Calculated properties

1. triclinic RbSbS$_{2}$ (space group P-1, #2): HSE06 hybrid DFT ΔH$_{f}$ -0.79 eV atom⁻¹
2. orthorhombic Sr$_{2}$MgBi$_{2}$ (space group Cmc2$_{1}$, #36), (100) facet, 7.3 Å film: HSE06 hybrid DFT electron affinity χ 3.51 eV
3. orthorhombic GeTe (space group P2$_{1}$2$_{1}$2$_{1}$, #19): r2SCAN+rVV10 (remark: doubtful: it relaxed to a cell whose proportions differ from the given one's by over 8%) average volume per atom 30.7 Å³ per atom [measured: GeTe (Fm-3m): volume 27.16 Å³/atom (diffraction)]
4. TaNb2N3 (space group P-3m1), Zr substituting for Nb (site 1 of 2), 1 in 16: r2SCAN meta-GGA energy of substitution -1.07 eV
5. Ti6Ir7Al16 (space group Fm-3m), Ta substituting for Ti, 1 in 6: AM05 DOS near E$_{F}$ (about ±0.4 eV) 0.464 states/eV per atom
6. ScPdCuSn (space group F-43m): PET-MAD-S 1.6 (machine-learned potential) Voigt–Reuss–Hill shear modulus 40.48 GPa, Hill-averaged Young's modulus 108.1 GPa, stiffness matrix element C11 134.6 GPa, stiffness matrix element C12 96.60 GPa, stiffness matrix element C44 66.78 GPa, Poisson's ratio from the Hill-averaged bulk and shear moduli 0.335
7. rhombohedral Ca$_{2}$Rh$_{3}$As (space group R-3m, #166): r2SCAN meta-GGA a-axis lattice constant 5.526 Å, unit cell dimension c 11.91 Å
8. Ni2AuIn4, (10-11) film, about 7 Å thick (on the ordered crystal's own axes), with Ag for the outermost In: HSE06 hybrid DFT theoretical bandgap energy 0.00 eV
9. orthorhombic Ba$_{3}$ScAlO$_{6}$ (space group Cmcm, #63): rigid-ion Morse (force field) average volume per atom 15.7 Å³ per atom
10. tetragonal Zr$_{2}$Si (space group I4/mmm, #139), (100) facet, 9.7 Å film: r2SCAN+SOC vacuum work function 3.58 eV
11. monoclinic PbHfO$_{3}$ (space group P2$_{1}$/m, #11), (010) facet, 5.1 Å film: HSEsol ionization potential 6.35 eV
12. tetragonal Sr$_{2}$Ag$_{4}$ZnAl$_{3}$ (space group P-4m2, #115), neutral Sr vacancy defect (Vac$_{Sr}$), 40-atom cell, from the pure elements: HSE06 hybrid DFT (remark: doubtful: it includes the strain energy of another functional's geometry) formation enthalpy 3.07 eV